First-principles data

When AgCl (Fm-3m) is measured, the volume is 21.33 Å³/atom (diffraction). Calculations on rock-salt AgCl [Fm3̄m] with SevenNet-l3i5 (machine-learned potential) yield a volume per atom of 22.2 Å³ per atom.
With PBEsol, we obtain for NaHgH3 [Pm-3m] a volume per atom of 12.2 Å³ per atom.
Calculations on cubic BaSrTiNbO₆ [F4̄3m] with PBEsol yield a volume per atom of 12.8 Å³ per atom.
Calculations on monoclinic ordered GaP₀.₅As₀.₅ [Pm] with r²SCAN yield a volume per atom of 21.4 Å³ per atom.
Calculations on rhombohedral GaAlO₃ [R32] with r²SCAN+D4 yield a volume per atom of 9.0 Å³ per atom.
As measured, ZrO2 (P21/c) has a volume of 11.74 Å³/atom (diffraction). With MACE-MPA-0+D3(BJ) (machine-learned potential), we obtain for rutile-type ZrO₂ a volume per atom of 13.1 Å³ per atom.
Calculations on HfZrNbTe6 [Cm] with r²SCAN+rVV10 yield a volume per atom of 29.4 Å³ per atom.
With LDA, we obtain for orthorhombic Ti₃GeO₈ [Imm2] a volume per atom of 11.3 Å³ per atom.
Calculations on Al2TaNbO8 [Cm] with PBE yield a volume per atom of 12.1 Å³ per atom.
Calculations on monoclinic ordered In₀.₅Sc₀.₂₅Al₀.₂₅N [Cm] with PBEsol yield a volume per atom of 13.8 Å³ per atom.
With LDA+U, we obtain for Cr2F3Cl3 [R3] a volume per atom of 16.2 Å³ per atom.
With MACE-MPA-0 (machine-learned potential), we obtain for tetragonal PtCoAl₄ [I422] a volume per atom of 15.1 Å³ per atom.
Experimentally, BiVO4 (Pbcn) has a volume of 13.51 Å³/atom (diffraction). With PBE+U, we obtain for tetragonal scheelite BiVO₄ a volume per atom of 13.4 Å³ per atom.
With LDA, we obtain for orthorhombic TiMo [Cmmm] a volume per atom of 15.1 Å³ per atom.
Calculations on monoclinic HfNbO₄ [P2₁/c] with MACE-MPA-0 (machine-learned potential) yield a volume per atom of 12.5 Å³ per atom.
With LDA, we obtain for FeCoNi [Imm2] a volume per atom of 10.3 Å³ per atom.
With PBEsol, we obtain for monoclinic CdHfO₃ [C2/m] (remark: doubtful) a volume per atom of 13.6 Å³ per atom.
Calculations on orthorhombic TiSi [Cmmm] with MACE-MPA-0 (machine-learned potential) yield a volume per atom of 14.4 Å³ per atom.
Calculations on tetragonal RhCuAl₄ [I422] with PET-MAD-S 1.6 (machine-learned potential) yield a volume per atom of 15.1 Å³ per atom.
Calculations on Ti4Mn2BeOs [P4/mmm] with PET-OMat-S (machine-learned potential) yield a volume per atom of 13.6 Å³ per atom.
With PBEsol, we obtain for trigonal ScInAlN₃ [P3m1] a volume per atom of 10.7 Å³ per atom.
Calculations on orthorhombic NiAsP [Pca2₁] with PET-OMat-S (machine-learned potential) yield a volume per atom of 14.8 Å³ per atom.
Experiment gives LiCoO2 (R-3m) a volume of 8.06 Å³/atom (diffraction). With MACE-MPA-0 (machine-learned potential), we obtain for layered LiCoO₂ a volume per atom of 8.5 Å³ per atom.
With PBEsol, we obtain for rhombohedral CSi₃ [R3m] a volume per atom of 14.2 Å³ per atom.
With LDA, we obtain for orthorhombic PtPdSi₂ [Pmn2₁] a volume per atom of 14.6 Å³ per atom.
Calculations on InGa2AlSb4 [Cm] with PET-OMAD-S (machine-learned potential) yield a volume per atom of 30.1 Å³ per atom.
With PBE, we obtain for monoclinic ordered Zr₀.₅Ti₀.₅N [C2/m] a volume per atom of 10.9 Å³ per atom.
With MACE-MPA-0 (machine-learned potential), we obtain for tetragonal V₂FeCoPd₆Ni₆ [I4̄2m] a volume per atom of 13.1 Å³ per atom.
In the lab, LaScO3 (Pnma) shows a volume of 13.31 Å³/atom (diffraction). With PET-OMat-S+D3(BJ) (machine-learned potential), we obtain for orthorhombic LaScO3 [Pnma] a volume per atom of 13.3 Å³ per atom.
When VO2 (P42/mnm) is measured, the volume is 9.77 Å³/atom (diffraction). Calculations on tetragonal rutile VO₂ with PET-OMat-S (machine-learned potential) (remark: doubtful: it relaxed to a cell whose proportions differ from the given one's by over 8%) yield a volume per atom of 10.3 Å³ per atom.
In experiments on La2Zr2O7 (Fd-3m), the volume is 14.26 Å³/atom (diffraction). Calculations on cubic La₂Zr₂O₇ [Fd3̄m] with MACE-MPA-0 (machine-learned potential) yield a volume per atom of 14.7 Å³ per atom.
Experimentally, KI (Fm-3m) has a volume of 44.09 Å³/atom (diffraction). With PBE+D3(BJ), we obtain for NaCl-type KI a volume per atom of 43.1 Å³ per atom.